First-principles data

At the DFT (r2SCAN) level, Li₄₇NO₂₃Tc in Pm, no. 6 shows a largest atom-resolved magnetic moment of 2.38 Bohr magnetons and an energy gain of the FM state over the most stable alternative spin configuration of -7 meV per magnetic atom.
At the DFT (r2SCAN) level, Gd₄La₂O₉ in C2/m, no. 12 (remark: the magnetic order is undecided) shows a largest atom-resolved magnetic moment of 6.85 Bohr magnetons and an energy gain of the FM state over the most stable alternative spin configuration of -3 meV per magnetic atom.
According to r²SCAN+U, O₆VY₃ in R3̄, no. 148 (remark: the magnetic order is undecided) has a largest atom-resolved magnetic moment of 1.59 Bohr magnetons, a Js of 0.17 T and an energy gain of the FM state over the most stable alternative spin configuration of 0.0 meV per magnetic atom.
According to DFT (r2SCAN), CoNi₂ in Cmcm, no. 63 has a largest atom-resolved magnetic moment of 2.06 Bohr magnetons, a Js of 1.23 T, a magnitude of the spin polarization at the Fermi level of 69 % and an energy gain of the FM state over the most stable alternative spin configuration of 96 meV per magnetic atom.
According to DFT (r2SCAN), SmCo2In in Pmma (remark: 4f moments left out; the magnetic order is undecided) has a largest atom-resolved magnetic moment of 1.93 Bohr magnetons, a Js of 0.00 T, a magnitude of the spin polarization at the Fermi level of 0.00 % and an energy gain of the FM state over the most stable alternative spin configuration of -3 meV per magnetic atom.
According to DFT (r2SCAN), Li6Al7O14 in R-3 (remark: the magnetic order is undecided) has a largest atom-resolved magnetic moment of 0.10 Bohr magnetons, a Js of 0.05 T, a magnitude of the spin polarization at the Fermi level of 76 % and an energy gain of the FM state over the most stable alternative spin configuration of 2.9 meV per magnetic atom.
At the r²SCAN+U level, normal spinel zinc ferrite shows a largest atom-resolved magnetic moment of 4.01 Bohr magnetons, a Js of 0.00 T and an energy gain of the FM state over the most stable alternative spin configuration of -6 meV per magnetic atom. As measured, ZnFe2O4 (Fd-3m) has an ordered moment of 4 μB (spinel, for Fe, extrapolated to 0 K). As measured, ZnFe2O4 (spinel, Fd-3m) has a saturation magnetisation of 0.276 T (film, nanostructure, sputtered, annealed 300 C in air, nanocrystalline, cation-disordered, field in plane).
At the r²SCAN+U level, Al₂GeNiO₆ in Pna2₁, no. 33 shows a largest atom-resolved magnetic moment of 1.67 Bohr magnetons, a Js of 0.00 T and an energy gain of the FM state over the most stable alternative spin configuration of -1 meV per magnetic atom.
At the DFT (r2SCAN) level, CoRhPt in P3m1 (remark: the magnetic order is undecided) shows a largest atom-resolved magnetic moment of 2.22 Bohr magnetons, a Js of 0.00 T, a magnitude of the spin polarization at the Fermi level of 0.00 % and an energy gain of the FM state over the most stable alternative spin configuration of -3 meV per magnetic atom.
At the hybrid DFT (HSE06) level, manganese silicon nitride (MnSiN₂) in Pna2₁, no. 33 shows a largest atom-resolved magnetic moment of 4.01 Bohr magnetons, a Js of 0.00 T and an energy gain of the FM state over the most stable alternative spin configuration of -197 meV per magnetic atom.
At the DFT (r2SCAN) level, gadolinium borate (GdBO₃) in R3̄c, no. 167 shows a largest atom-resolved magnetic moment of 6.87 Bohr magnetons, a Js of 0.00 T and an energy gain of the FM state over the most stable alternative spin configuration of -1 meV per magnetic atom. Experiment gives GdBO3 (C2/c) a saturation moment per atom of 1.32 μB (powder, 2 K, magnetisation saturated in 9 T).
According to DFT (r2SCAN), Ti12V2Mo2N15 in Immm has a largest atom-resolved magnetic moment of 1.07 Bohr magnetons, a Js of 0.04 T, a magnitude of the spin polarization at the Fermi level of 6 % and an energy gain of the FM state over the most stable alternative spin configuration of 19 meV per magnetic atom.
At the DFT (r2SCAN) level, Ti17O32 in I-4m2 (remark: the magnetic order is undecided) shows a largest atom-resolved magnetic moment of 0.53 Bohr magnetons, a Js of 0.00 T, a magnitude of the spin polarization at the Fermi level of 50 % and an energy gain of the FM state over the most stable alternative spin configuration of 2 meV per magnetic atom.
At the DFT (r2SCAN) level, SSeV in R3m, no. 160 (remark: the magnetic order is undecided) shows a largest atom-resolved magnetic moment of 1.25 Bohr magnetons, a Js of 0.22 T, a magnitude of the spin polarization at the Fermi level of 46 % and an energy gain of the FM state over the most stable alternative spin configuration of 3 meV per magnetic atom.
At the DFT (r2SCAN) level, CaMnO₅Si in C2/c, no. 15 shows a largest atom-resolved magnetic moment of 2.34 Bohr magnetons, a Js of 0.00 T and an energy gain of the FM state over the most stable alternative spin configuration of -47 meV per magnetic atom.
According to DFT (r2SCAN), Cu6Al19S32 in P-42m (remark: the magnetic order is undecided) has a largest atom-resolved magnetic moment of 0.11 Bohr magnetons, a Js of 0.01 T and a magnitude of the spin polarization at the Fermi level of 79 %.
At the r²SCAN+rVV10 level, Bi₄CsSeTi₃ in P6/mmm, no. 191 (remark: the magnetic order is undecided) shows a largest atom-resolved magnetic moment of 0.11 Bohr magnetons, a Js of 0.01 T, a magnitude of the spin polarization at the Fermi level of 1 % and an energy gain of the FM state over the most stable alternative spin configuration of 1 meV per magnetic atom.
According to DFT (r2SCAN), IrNi₂Pt in R3̄m, no. 166 has a largest atom-resolved magnetic moment of 0.84 Bohr magnetons, a Js of 0.00 T, a magnitude of the spin polarization at the Fermi level of 0.00 % and an energy gain of the FM state over the most stable alternative spin configuration of -18 meV per magnetic atom.
At the r²SCAN+rVV10 level, Al₂CuF₁₅In₂ in R3̄c, no. 167 (remark: the magnetic order is undecided) shows a largest atom-resolved magnetic moment of 1.24 Bohr magnetons, a Js of 0.10 T and an energy gain of the FM state over the most stable alternative spin configuration of 0.0 meV per magnetic atom.
At the DFT (r2SCAN) level, Y2Co2O7 in Fd-3m shows a largest atom-resolved magnetic moment of 0.94 Bohr magnetons, a Js of 0.00 T and an energy gain of the FM state over the most stable alternative spin configuration of -9.5 meV per magnetic atom.
According to DFT (r2SCAN), MnTe2 in Pnnm has a largest atom-resolved magnetic moment of 4.35 Bohr magnetons, a Js of 0.00 T, a magnitude of the spin polarization at the Fermi level of 0.00 % and an energy gain of the FM state over the most stable alternative spin configuration of -105 meV per magnetic atom. In the lab, MnTe2 (Pa-3) shows an ordered moment of 4.28 μB (for Mn, at 4 K).
At the DFT (r2SCAN) level, AlFe₁₁Y in P4/nmm, no. 129 shows a largest atom-resolved magnetic moment of 2.85 Bohr magnetons, a Js of 1.91 T, a magnitude of the spin polarization at the Fermi level of 47 % and an energy gain of the FM state over the most stable alternative spin configuration of 46 meV per magnetic atom.
According to r²SCAN+U+rVV10, CuTaO4 in Imma has a largest atom-resolved magnetic moment of 1.05 Bohr magnetons, a Js of 0.38 T and an energy gain of the FM state over the most stable alternative spin configuration of 7 meV per magnetic atom.
At the DFT (r2SCAN) level, Mn5Rh4Au4Sn in Cmmm shows a largest atom-resolved magnetic moment of 4.07 Bohr magnetons, a Js of 0.00 T, a magnitude of the spin polarization at the Fermi level of 0.00 % and an energy gain of the FM state over the most stable alternative spin configuration of -5 meV per magnetic atom.
According to DFT (r2SCAN), Be₃Fe₂Hf in P6/mmm, no. 191 has a largest atom-resolved magnetic moment of 2.22 Bohr magnetons, a Js of 0.00 T, a magnitude of the spin polarization at the Fermi level of 0.00 % and an energy gain of the FM state over the most stable alternative spin configuration of -30 meV per magnetic atom.
At the DFT (r2SCAN) level, PtSb₃Sc₇Te₃ in R3, no. 146 shows a largest atom-resolved magnetic moment of 0.15 Bohr magnetons, a Js of 0.06 T and a magnitude of the spin polarization at the Fermi level of 76 %.
According to DFT (r2SCAN), Zn2Rh3O8 in R-3m has a largest atom-resolved magnetic moment of 0.40 Bohr magnetons, a Js of 0.00 T and an energy gain of the FM state over the most stable alternative spin configuration of -14 meV per magnetic atom.
At the DFT (r2SCAN) level, NaO₃Ru in R3̄, no. 148 shows a largest atom-resolved magnetic moment of 1.40 Bohr magnetons, a Js of 0.00 T and an energy gain of the FM state over the most stable alternative spin configuration of -207 meV per magnetic atom.
At the DFT (r2SCAN) level, Hg2Ir2O7 in Fd-3m (remark: the magnetic order is undecided) shows a largest atom-resolved magnetic moment of 0.22 Bohr magnetons, a Js of 0.10 T, a magnitude of the spin polarization at the Fermi level of 4 % and an energy gain of the FM state over the most stable alternative spin configuration of -1 meV per magnetic atom.
According to hybrid DFT (HSE06), MnSb2O6 in P42/mnm has a largest atom-resolved magnetic moment of 4.20 Bohr magnetons, a Js of 0.00 T and an energy gain of the FM state over the most stable alternative spin configuration of -5 meV per magnetic atom. In experiments on MnSb2O6 (P321), the ordered moment is 4.6 μB (for Mn, at 2.6 K, by neutron diffraction, on a powder). In experiments on MnSb2O6 (trigonal chiral layered, P321), the saturation moment per atom is 0.5444 μB (powder, in a saturating field, 2.4 K, pulsed-field magnetisation).
At the DFT (r2SCAN) level, Ni₅Pt₃ in Cmmm, no. 65 shows a largest atom-resolved magnetic moment of 0.94 Bohr magnetons, a Js of 0.63 T, a magnitude of the spin polarization at the Fermi level of 71 % and an energy gain of the FM state over the most stable alternative spin configuration of 39 meV per magnetic atom.
At the r²SCAN+U level, HgMn₄O₂₄Te₄Y₂ in P1, no. 1 (remark: the magnetic order is undecided) shows a largest atom-resolved magnetic moment of 2.58 Bohr magnetons, a Js of 0.00 T and an energy gain of the FM state over the most stable alternative spin configuration of -1 meV per magnetic atom.